Calculated properties

PdY2Ge6 in Amm2 by r²SCAN -> net magnetization 0.0 μB per atom
Li3GaB2O6 in I-42d by DD-r2SCANH with spin-orbit coupling -> lowest direct band-to-band transition energy minus band gap in DD-r2SCANH 0.25 eV
ScPd2Ge in Pnma by r²SCAN -> theoretical band gap 0.0 eV
TlSbSe2 in P21/c by r²SCAN -> G 10 GPa, Young's modulus 25 GPa
Co2Y5C8Cl2 in Pm by PBE -> ρ_calc 4.34 g/cm3, decomposition energy ΔEd (compound minus competing phases) 55 meV/atom, E_coh per atom 6.32 eV/atom, DOS(EF) 0.33 per eV per atom
BaMnP2 in P21/m by r²SCAN -> formation energy from the elements -0.9 eV/atom
CsSnBi in Imm2 by HSE06 -> theoretical band gap 1.0 eV
Pd6InPb in Fm-3m by r²SCAN -> net magnetization 0.0 μB per atom
Co3Fe3O8 in C2/m by r²SCAN -> energy lowering from the most stable collinear to a non-collinear spin structure 0.0 meV per magnetic atom, energy gain of noncollinear order at fixed geometry 0.0 meV per magnetic atom, noncoplanar energy gain ΔE vs. the lowest collinear or coplanar spin arrangement 0.0 meV per magnetic atom, stabilization energy of the most stable spin configuration found, collinear or not, relative to the trial's own configuration 0.0 meV per magnetic atom, net magnetisation per magnetic atom with non-collinear spins allowed 0.20 μ_B, magnetisation with non-collinear order allowed 0.08 T
LaYIr4 in F-43m by r²SCAN -> formation energy from the elements -0.8 eV/atom
tetrasodium silicate (Na4SiO4) in Fddd by a learned potential, on a structure that the potential relaxed and DFT didn't -> MLIP-relaxed volume (no DFT relaxation) 12.96 Å3/atom, E_f (MLIP energy and geometry, not DFT-relaxed) -2.354 eV/atom, ML-potential decomposition energy (negative if stable, structure relaxed by the potential and not by DFT) 25 meV/atom; vs measured: Na4SiO4 (P-1): volume 12.71 Å³/atom (diffraction), formation enthalpy -507.25 kcal/mol, or -2.4441 eV/atom (298 K, crystalline, from the elements)
ordered Ba0.5Sr0.5MnO3 in P63/mmc by r2SCAN+U -> ρ_calc 5.86 g/cm3, decomposition energy ΔEd (compound minus competing phases) 2 meV/atom
ReLa2O5 in I4/m by r²SCAN -> formation energy from the elements -3.1 eV/atom
TaYEu2O6 in R-3 by r²SCAN -> ρ_calc 7.93 g/cm3, decomposition energy ΔEd (compound minus competing phases) 16 meV/atom, E_coh per atom 6.78 eV/atom
RuV3P4 in Pmna by r²SCAN -> net magnetization 0.0 μB per atom
sodium manganese(III) oxide (NaMnO2) in I41/amd by r2SCANh -> mean atomic volume 10 Å3/atom; vs measured: NaMnO2 (C2/m): volume 10.70 Å³/atom (diffraction)
MgNi2C in P4/mmm by r²SCAN -> ρ_calc 4.86 g/cm3, decomposition energy ΔEd (compound minus competing phases) 261 meV/atom, E_coh per atom 4.54 eV/atom, DOS(EF) 0.42 per eV per atom
ordered Hg2Br0.75Cl0.25 in Cm by r2SCAN+D3 -> ρ_calc 9.39 g/cm3, decomposition energy ΔEd (compound minus competing phases) 12 meV/atom
ScLiSi in P-62m by PBE -> mean atomic volume 17 Å3/atom
Cu4Rb4Br8Cl3 in Cmmm by r2SCAN+rVV10 -> bulk modulus B0 34 GPa
GaLa2KS5 in I4/mcm by r2SCAN+rVV10 -> net magnetization 0.0 μB per atom
Rh2YSi2 in I4/mmm by PBE -> formation energy from the elements -1.1 eV/atom
TiCu3CsS4 in P-43m by r2SCAN+rVV10 -> theoretical band gap 1.5 eV
FeCoCsO4 in I-4 by r²SCAN -> net magnetization 1.4 μB per atom